Computed values

PET-OMAD-S (machine-learned potential) gives Rb2CdSiTe4 (I-42m) a C44 of 5.75 GPa, a Hill-averaged Poisson ratio of 0.282, a v_L (polycrystal) of 2.363 km/s, a polycrystalline shear wave velocity of 1.301 km/s and an elastic-constant Debye temperature T_D of 133.3 K.

HSE predicts that monoclinic Cd3 Mg1 Se4 (C2/m) has a calculated band gap of 0.7 eV.

r²SCAN gives Mg4PdCu2 (R-3m) a formation enthalpy of -0.2 eV/atom.

GGA-PBEsol gives rhombohedral Ga1 In1 O6 Sc2 (R3) (uniaxially strained by -0.75% along [11-20]) (remark: doubtful) a direction-averaged hole mass m_h (harmonic mean) of 1.900 m_e.

r²SCAN gives cubic Cs1 N4 Rb1 V2 (F-43m) ((001) biaxial strain, ε = -2.4%) an atomic volume of 17 Å^3/atom.

LDA+U gives rhombohedral copper stannate (R-3) a magnetic moment of 0.2 μB per atom.

SOGGA11 gives tetragonal Ge3 Se5 Sn3 Te1 (P4mm) ((001) biaxial strain, ε = +0.8%) an energy relative to the unstrained structure of 1.568 meV per atom and an average in-plane stress (tensile positive) of 1.567 GPa.

SevenNet-0 (machine-learned potential) predicts that tetragonal Al4 Nb2 Zr1 (I4/mmm) has an atomic volume of 18 Å^3/atom.

TASK predicts that rhombohedral Hf1 O6 Pb1 Zn2 (R3) has a calculated band gap of 1.9 eV.

r2SCAN+D4 predicts that hexagonal close-packed argon has an atomic volume of 36 Å^3/atom.

GGA-PBEsol gives trigonal Ge13 Pb1 Si2 (P3m1) a formation enthalpy of 0.1 eV/atom.

GGA-PBEsol predicts that AgCuS (Cmcm) (remark: without LO-TO splitting) has a highest-frequency Γ mode without LO–TO splitting of 312 cm-1.

As measured, unstrained CdSe (P63mc) has a volume of 28.05 Å³/atom (diffraction). r²SCAN gives wurtzite cadmium selenide (uniaxially strained by -2.4% along [1-100]) an atomic volume of 29 Å^3/atom.

BEEF-vdW gives orthorhombic Cu1 Ir4 Pt3 (Fmm2) a mean density of states in a window of roughly ±0.2 eV centred on E_F of 1.362 states/eV per atom.

mBEEF predicts that tetragonal Bi2 Ca4 O1 (I4/mmm) has a calculated band gap of 1.2 eV.

optB86b-vdW predicts that IrCu4Ag (P3m1) has an atomic volume of 13 Å^3/atom.